Computed values

Q: What does PBE+D3 give for a (10-10)-oriented wurtzite ZnS surface (6.6 Å thick film)?
A: The valence band maximum below the vacuum level is 5.93 eV.
In experiments on ZnS (phase not stated), the ionisation energy is 7.5 eV (photothreshold).

Q: What does HSE06@PBE give for HfSn2S6 (R-3)?
A: The calculated band gap is 1.43 eV.

Q: What does rev-vdW-DF2 give for an isolated sheet of MgPb3O4 (I4mm) (1-layer)?
A: The average nearest-neighbor distance is 2.128 angstrom, the vertical height h between the lowest and highest atoms is 2.380 angstrom and the unit-cell edge length a is 5.653 angstrom.

Q: What does GGA-PBEsol give for Sc2AlRu (P4/mmm)?
A: The DOS near EF (about ±0.4 eV) is 0.491 states/eV per atom, the isotropic shear modulus μ (Hill approximation) is 61.70 GPa, the Young's modulus E in the Hill approximation is 157.7 GPa, the Hill-averaged Poisson ratio is 0.278, the polycrystalline P-wave velocity is 6.175 km s⁻¹ and the aggregate shear-wave velocity VS is 3.426 km s⁻¹.

Q: What does GGA-PBEsol give for Cd substituting for In in InGaMgO4 (R3m) (1 in 4)?
A: The calculated largest gap near EF is 1.703 eV and the calculated HOMO-LUMO energy gap ΔEHL is 0.000 eV.

Task: estimate the r²SCAN result for Y2SiGeO7 (Cm) (remark: doubtful: it includes the strain energy of another functional's geometry).
Answer: enthalpy of mixing ΔH_mix from the C2/m end members Y2Si2O7 and Y2Ge2O7 5.819 meV/atom

Task: estimate the r²SCAN result for a (001)-oriented HfTiO4 surface (P2/c) (10.2 Å thick film).
Answer: E_vac − E_CBM 3.73 eV

Task: estimate the PET-OMat-S (machine-learned potential) result for a neutral Cu vacancy in Ir2PtCuAl4 (Pm) (32-atom cell, from the pure elements).
Answer: E_form 0.75 eV

Q: What does PBE+D3(BJ) give for a (100)-oriented LaCu2Sn2 surface (P4/nmm) (6.7 Å thick film) (remark: doubtful: it includes the strain energy of another functional's geometry)?
A: The surface formation energy is 1.29 J/m^2.

Task: estimate the PBE+D3(BJ) result for an isolated sheet of Cu3Bi2 (P-3m1) (number of layers: 2).
Answer: E_vac − EF 4.11 eV

Q: What does r²SCAN give for AlGa2N3 (P3m1)?
A: The mean atomic volume is 11.1 Å3/atom.

Q: What does GGA-PBEsol give for beta-SnF2 (P212121)?
A: The mean atomic volume is 17.5 Å3/atom.
Experiment gives it a volume of 18.11 Å³/atom (diffraction).

Q: What does r²SCAN give for wolframite-type ScTaO4?
A: The mean atomic volume is 11.7 Å3/atom.

Q: What does r²SCAN give for a neutral cobalt vacancy in CrCo3Si4 (R3) (supercell size: 32 atoms) (remark: doubtful)?
A: The total spin magnetic moment of the cell is 10.22 Bohr magnetons.

Task: estimate the r²SCAN result for a neutral scandium vacancy in B2 ScAg (Pm-3m) (supercell size: 32 atoms).
Answer: DOS near EF (about ±0.4 eV) 0.810 states/eV per atom

Q: What does GGA-PBE give for a (100)-oriented CoAl surface (Pmmn) (9.4 Å thick film)?
A: The E_vac − EF is 4.29 eV.

Q: What does MACE-MPA-0 (machine-learned potential) give for the (001) surface of Hg3O2Cl2 (P21/c) (12.8 Å film) (remark: doubtful: the cells may differ in a second way, such as a distortion that only some of them made, so their differences needn't come from the stated change)?
A: The surface formation energy is 0.14 J/m^2.

Q: What does GGA-PBEsol give for sulfur on the nitrogen site (next to 2 Ge and 1 Si) in GeSiN2O (P2_1) (8.33% S doping)?
A: The unit-cell edge length a is 5.371 angstrom, the unit cell dimension b is 5.013 angstrom, the c-axis length is 5.603 angstrom, the average distance from the dopant site to its 3 nearest neighbors is 2.295 angstrom and the relative variation of the volume per atom is 2.828 %.

Q: What does LDA give for Zn6P3Br2Cl (P31m)?
A: The mean atomic volume is 21.8 Å3/atom.

Q: What does PET-MAD-S 1.6 (machine-learned potential) give for an isolated sheet of HfSn2Te5Se?
A: The E_mix (reference: HfSn2Se6 and HfSn2Te6 sheets of the same type) is -10.33 meV/atom.

Task: estimate the vdW-DF-C09 result for Sr2TeS (P4/mmm).
Answer: mean atomic volume 31.5 Å3/atom

Task: estimate the WC result for the (110) surface of HfTi2N3 (I4/mmm) (8.7 Å film).
Answer: DOS near EF (about ±0.2 eV) 0.462 states/eV per atom

Q: What does r²SCAN give for tellurium on the selenium site (next to 2 Mo and 1 W) in NbW2MoSe8 (Pmm2) (1 out of 16) (remark: doubtful: it includes the strain energy of another functional's geometry)?
A: The substitutional energy is 0.73 eV.

Task: estimate the LDA result for GaAl (R-3m) (remark: doubtful).
Answer: DOS near EF (about ±0.4 eV) 0.396 states/eV per atom